Simulation summary

Crystal, Symmetry, System, Method, Calculated band gap Eg [eV], measured
rocksalt AlAs, -, -, LAK, 0.00, AlAs (F-43m): band gap 2.16 eV
tetragonal BaO6SrTi2, P4/mmm, -, DFT (PBEsol), 1.81, "Ba0.5Sr0.5TiO3 (alloy, Pm-3m): optical gap 3.05 eV (film, spin-coated at 5500 rpm on Si, annealed at 850 C, Tauc plot from reflectance)"
cubic ClTl, Fm-3m, [110]–[001] shear strain: +2.25%, HSE06@PBE, 3.19, "unstrained ClTl (cubic, Pm-3m): band gap 3.2 eV"
ReO3-type O3W, -, "biaxial ε∥ = +2%, (110) plane", GW (G0W0 from LDA), 1.08, unstrained O3W (P21/c): band gap 2.7 eV (indirect)
tetragonal BiCl6Cs2Li, P4/mmm, -, revPBE, 1.41, -
tetragonal Al2LaO6Y, P4/mmm, -, HSE06@PBE, 4.86, -
orthorhombic HfSi6Ta2, C222, "biaxially strained by +2.4% in the (010) plane, cell otherwise fixed", DFT (PBE), 0.00, -
tetragonal O6Pb2TiZr, P4/mmm, -, HSEsol, 3.24, -
BN, P-6m2, -, DFT-LDA, 4.16, optical gap 6.04 eV (deep-UV cryogenic micro-photoluminescence of the exciton)
fcc Pb, -, -, PBEsol+SOC, 0.00, "band gap 0 eV (a metal, no gap)"
hexagonal InNi2, P63/mmc, constrained to the Cu2In lattice, DFT (PBE), 0.00, -
hexagonal MoRu, P-6m2, -, DFT (PBE), 0.00, "Mo0.5Ru0.5 (alloy): band gap 0 eV (a metal, no gap)"